HISS gives VRh [Cmmm] (remark: without LO-TO splitting) a maximum zone-center phonon frequency (no LO-TO splitting) of 386 cm-1. r²SCAN+SOC predicts that HfMo2VC4 [P4/mmm] has a DOS near E_F (about ±0.2 eV) of 0.459 states/eV per atom. DFT (r2SCAN) gives GaAl5As6 [Pmm2] a cell volume per atom of 23 A^3/atom. r²SCAN+D3(BJ) gives KAgF2 [P63/mmc] (remark: without LO-TO splitting) a maximum zone-center phonon frequency (no LO-TO splitting) of 359 cm-1. DFT (PBEsol) predicts that ordered In0.5Al0.25Ga0.25Se [P1] (remark: doubtful) has a harmonic average of the effective mass of holes over crystal directions of 0.511 m_e. SCAN+rVV10 gives rutile HfO2 [P42/mnm] a cell volume per atom of 12 A^3/atom. As measured, HfO2 (P21/c) has a volume of 11.53 Å³/atom (diffraction). PET-OMat-S (machine-learned potential) gives WTa2V3C3 [P3m1] (remark: without LO-TO splitting) a maximum zone-center phonon frequency (no LO-TO splitting) of 651 cm-1. DFT (PBEsol) gives RhCo2Al3 [P4/mmm] a DOS near E_F (about ±0.4 eV) of 0.425 states/eV per atom, a spin polarization around the Fermi energy of 5.95 % and a maximum local spin moment of 0.101 μB.